Computed values

Q: What does DFT (PBEsol) give for ScB2N3 [Cmc21, orthorhombic] (in the unit cell of AlB2N3)?
A: The mean nearest-neighbour (NN) spacing is 1.602 Å and the average Sc-site bond length (4 nearest neighbors) is 1.999 Å.

Task: estimate the DFT (PBEsol) result for ordered Cd0.2Hg0.4Zn0.4S [Imm2, orthorhombic].
Answer: average volume per atom 22.9 Å^3/atom

Task: estimate the DFT (LDA) result for VSnSe4 [P-3m1, trigonal] (ferromagnetically ordered).
Answer: average volume per atom 21.5 Å^3/atom

Task: estimate the DFT (PBEsol) result for Cs2Ag2TiSe4 [P42/mcm, tetragonal].
Answer: minimum optical phonon frequency ω_min at the Γ point (imaginary modes negative) 26.20 cm⁻¹, orientationally averaged electronic relative permittivity εr,∞ 5.668 and long-wavelength index of refraction (isotropic average) 2.381

Task: estimate the r2SCAN+rVV10 result for MnNiP2S6 [C2, monoclinic].
Answer: highest spin magnetic moment among all atomic sites 4.321 μB

Q: What does PET-MAD-S 1.6+D3(BJ) (machine-learned potential) give for ordered In0.25Ga0.75S [P3m1, trigonal]?
A: The bulk modulus K is 38 GPa.

Q: What does EAM (force field) give for L12 AgAu3 [Pm-3m, cubic] (+1.5% biaxial strain in (001), no Poisson relaxation)?
A: The E_strained − E_unstrained is 7.149 meV atom⁻¹ and the mean biaxial stress (tension positive) is 4.328 GPa.

Q: What does DFT (PBE) give for ZrSiC2 [P3m1]?
A: The electron band mass is 0.93 m_0.

Q: What does DFT (r2SCAN) give for wurtzite GaP [P63mc, hexagonal] (in the unit cell of AlP)?
A: The mean nearest-neighbour (NN) spacing is 2.368 Å and the average Ga-site bond length (4 nearest neighbors) is 2.370 Å.

Task: estimate the DFT (PBEsol) result for La2TiO5 [Pnma, orthorhombic] ((010)-plane biaxial strain: +1%).
Answer: E_strained − E_unstrained 1.610 meV atom⁻¹ and mean biaxial stress (tension positive) 1.759 GPa

Q: What does r2SCAN+D3(BJ) give for InB7P8 [Pmm2, orthorhombic] (P = 1.5 GPa)?
A: The average volume per atom is 16.4 Å^3/atom.

Q: What does PET-OMAD-S (machine-learned potential) give for Ge5Si [P-3m1, trigonal] ((0001)-plane biaxial strain: -3%)?
A: The minimum optical phonon frequency ω_min at the Γ point (imaginary modes negative) is 37.12 cm⁻¹.

Experimentally, unstrained SiO2 (P42/mnm) has an optical gap of 8.75 eV (single crystal, 290 K, optical absorption threshold).
Task: estimate the DFT (LDA) result for beta-quartz SiO2 (uniaxial strain ε = -3.6% along [1-100]).
Answer: calculated min. direct gap 5.501 eV

Q: What does DFT (LDA) give for IrMn [P4/mmm, tetragonal]?
A: The magnetic moment is 0.00 μB per atom.

Q: What does DFT (PBEsol) give for ordered ZnS0.5Se0.5 [P3m1, trigonal] ((0001)-plane biaxial strain: +1%)?
A: The average volume per atom is 21.0 Å^3/atom.

Task: estimate the B3LYP result for ScInO3 [R3c, rhombohedral].
Answer: calculated energy band gap 4.53 eV

Q: What does GFN1-xTB (tight binding) give for a sheet of NbSeS?
A: The N(E) within ~0.2 eV of EF is 1.533 states/eV per atom.

Q: What does MACE-MPA-0 (machine-learned potential) give for CdGeSi2O7 [C2, monoclinic]?
A: The formation energy is -2.28 eV atom⁻¹.

Task: estimate the DFT (PBEsol) result for InBNSb [P3m1, trigonal] ((11-20)-plane biaxial strain: +0.75%).
Answer: calculated energy band gap 0.00 eV

Q: What does MACE-MPA-0 (machine-learned potential) give for ordered Ge0.5Si0.5O2 [C2221, orthorhombic] (+1% biaxial strain in (010), no Poisson relaxation)?
A: The minimum optical phonon frequency ω_min at the Γ point (imaginary modes negative) is 42.15 cm⁻¹.

Q: What does DFT (PBE) give for D022 NbAl3 [I4/mmm]?
A: The average volume per atom is 16.0 Å^3/atom.

Q: What does MS2 give for Sn2Ge5Pb [P3m1]?
A: The N(E) within ~0.2 eV of EF is 0.240 states/eV per atom.

Q: What does DFT (LDA) give for ThB12 [Fm-3m, cubic] ((111)-plane biaxial strain: +2.4%)?
A: The calculated energy band gap is 0.00 eV.

Task: estimate the MACE-MPA-0 (machine-learned potential) result for Gd2CoGa4Al4 [P4/mmm, tetragonal].
Answer: bulk modulus K 80 GPa